| Compound | Symmetry | System | Method | Result | experiment |
|---|---|---|---|---|---|
| MnCrF₄ | Cmmm, no. 65 | - | PBEsol | calculated energy band gap 0.0 eV | - |
| PtCuAl5 | Cm | on the lattice of NiCuAl5 | r2SCAN | average distance from each atom to its closest neighbor 2.545 Å; mean Pt-site bond distance (CN = 11) 2.646 Å | - |
| MnSiSb₂ | P3m1, no. 156 | - | LDA | density of states N(E) averaged over approximately EF ± 0.2 eV 0.580 states/eV per atom; mean carrier speed at the Fermi energy 3.459 10⁵ m/s; degree of spin polarisation around EF -46.30 %; largest single-site spin moment (m_max) 3.097 μB | - |
| SnPtSe₄ | P-3m1, no. 164 | - | r2SCAN+rVV10 | density of states N(E) averaged over approximately EF ± 0.2 eV 0.114 states/eV per atom | - |
| Ag₃SCl | R3, no. 146 | - | PET-MAD-S 1.6 (machine-learned potential) | ΔEf -0.3 eV atom⁻¹ | - |
| Na₂TaNbO₆ | R3, no. 146 | - | LDA | ΔEf -3.1 eV atom⁻¹ | - |
| Cd2B2O5 | P-1 | +1.5% biaxial strain in the (010) plane | HSE06 | calculated minimum direct band gap 4.051 eV | - |
| InN | F-43m | - | PBE | volume per atom 16 A^3/atom | InN (P63mc): volume = 15.39 Å³/atom (diffraction) |
| PtTe | R-3m, no. 166 | -3.6% biaxial strain parallel to (10-10), zero out-of-plane strain | rev-vdW-DF2 | density of states N(E) averaged over approximately EF ± 0.2 eV 0.481 states/eV per atom; mean carrier speed at the Fermi energy 8.494 10⁵ m/s; E_strained − E_unstrained 32.53 meV/atom; average in-plane stress (σxx + σyy)/2 (tensile > 0) -6.984 GPa | - |
| α-trimagnesium dibismuthide | - | - | PBEsol | softest optical mode frequency at q = 0 (negative if unstable) 54.35 1/cm | - |
| Ti₃Co₂₀C₆ | Fm-3m, no. 225 | - | PBE | largest single-site spin moment (m_max) 1.070 μB | - |
| NaIn | Pmmn, no. 59 | - | PBE+D3 | calculated energy band gap 0.0 eV | - |
| YBa₂Cu₃O₇ | Pmmm, no. 47 | - | r2SCAN | ΔEf -2.1 eV atom⁻¹ | formation enthalpy = -2660 kJ/mol (solution calorimetry) |
| AlGa3B4N4P4 | P-6m2 | - | PET-OMAD-S+D3(BJ) (machine-learned potential) | ΔEf -0.2 eV atom⁻¹ | - |
| barium dioxide | Pnma, no. 62 | - | r2SCAN | density 5.625 g/cm3; average distance from each atom to its closest neighbor 1.813 Å; unit-cell parameter a 8.601 Å; lattice parameter b 5.366 Å; lattice parameter c 4.331 Å | BaO2 (tetragonal, I4/mmm): density = 5.43 g/cm³ |
| InAlSb2 | R3m | on the lattice of GaAlSb2 | PET-OMAD-S (machine-learned potential) | Voigt–Reuss–Hill shear modulus 21.89 GPa; VRH-averaged elastic modulus E 59.31 GPa; C11 102.5 GPa; C12 52.35 GPa; C13 47.90 GPa; C33 112.3 GPa | - |